Simulation summary

r²SCAN predicts that C2 Ga1 Ta3 [P63/mmc] has a density of states within about 0.4 eV of the Fermi energy of 0.201 states/eV per atom.
PBEsol+DMFT gives MnGeF4 [R-3m] a largest paramagnetic-state d-shell local moment at long times of 4.930 μB and a max. d-shell μ_inst of 4.937 μB.
r²SCAN predicts that Co2 Pt5 Zr1 [I4/mmm] (antiferromagnetic order between adjacent (110) planes) has a density of states within about 0.4 eV of the Fermi energy of 0.644 states/eV per atom, a maximum site-projected spin moment of 2.248 μB and a relative energy (reference: run with ferromagnetic initial moments) of 84.10 meV per Co atom.
WC gives Be1 Pb2 Se4 Zn1 [Pmmm] a density of states within about 0.2 eV of the Fermi energy of 0.273 states/eV per atom.
r²SCAN predicts that L12 Pt3Ag (+1% [110] uniaxial strain, lateral dimensions fixed) (remark: doubtful) has a density of states within about 0.2 eV of the Fermi energy of 0.901 states/eV per atom.
MGGAC predicts that Al2 Ca2 Se3 Te2 [P-3m1] has a m_h* (harmonic average over directions) of 0.748 m_0.
GGA-PBEsol gives Al1 Co3 Cu3 [Imm2] a heat of formation of 0.04 eV/atom.
HSE gives MgCd3ZnS3Se2 [P1] (P1 order with 47% unlike pairs) a relative energy taking the Cm atomic ordering with 37% unlike-species pairs as zero of -10.84 meV atom⁻¹.
GGA-PBEsol gives Ni2 Pd1 Y4 Zn1 [R-3m] a lowest optical-branch frequency at the BZ center (negative for an imaginary mode) of 60.09 cm⁻¹.
rSCAN gives ZnRhCo2C [P4/mmm] a density of states within about 0.2 eV of the Fermi energy of 0.570 states/eV per atom, a spin polarization near the Fermi level of -0.78 % and a maximum site-projected spin moment of 1.137 μB.
HSE gives SnGeO4 [I-4m2] a volume per atom of 11.9 Å³/atom.
TASK gives Ca1 Cd1 H1 P1 [P63mc] (under biaxial strain of +2% in the (0001) plane) a m_h* (harmonic average over directions) of 0.930 m_0.
GW (G0W0 from r2SCAN) gives As2 Ca1 In2 [P63/mmc] a calculated E_g^dir of 0.594 eV.
rMS-RPBEl gives Al3 As2 B4 P5 [Imm2] a heat of formation of -0.26 eV/atom.
PBEsol+DMFT predicts that Co2 Fe2 Ni5 [C2/m] has a calculated E_gap of 0.00 eV.
LDA gives Hg1 La2 Ni1 O6 [R-3] (remark: doubtful: it includes the strain energy of another functional's geometry) a heat of formation of -2.22 eV/atom.
r2SCAN+D3(BJ) predicts that Cl6 In1 La1 [C2/c] has an electron effective mass m* of 1.04 m_0.
r²SCAN gives Cd2 S3 Sn1 [P-3m1] (remark: doubtful: the gap is so narrow that the bands may be inverted) a m_h* (harmonic average over directions) of 0.509 m_0.
HSE gives CsCl-type iron monoaluminide (remark: doubtful: the cells may be in different spin or electronic states, so their differences needn't come from the stated change) a density of states within about 0.2 eV of the Fermi energy of 0.787 states/eV per atom, a spin polarization near the Fermi level of -85.57 % and a maximum site-projected spin moment of 1.043 μB. Experimentally, FeAl (Pm-3m) has an ordered moment of 0 μB (for Fe).
MEAM (force field) predicts that Fe2CoMn3 [P2/m] (-0.5% biaxial strain in the (010) plane) has a volume per atom of 11.8 Å³/atom.
HSE gives Ac2 H4 O1 [R-3m] a calculated E_gap of 3.24 eV.
RPA@r2SCAN predicts that CuPt-ordered InAs0.5Sb0.5 has a heat of formation of -0.21 eV/atom.
GGA-PBEsol gives Ca1 Mn1 Na2 O8 P2 [P-3m1] a heat of formation of -2.38 eV/atom.
optB88-vdW predicts that ordered Cu5Al0.5In0.5 [P-62m] (under biaxial strain of +1% in the (0001) plane) has a density of states within about 0.4 eV of the Fermi energy of 0.282 states/eV per atom.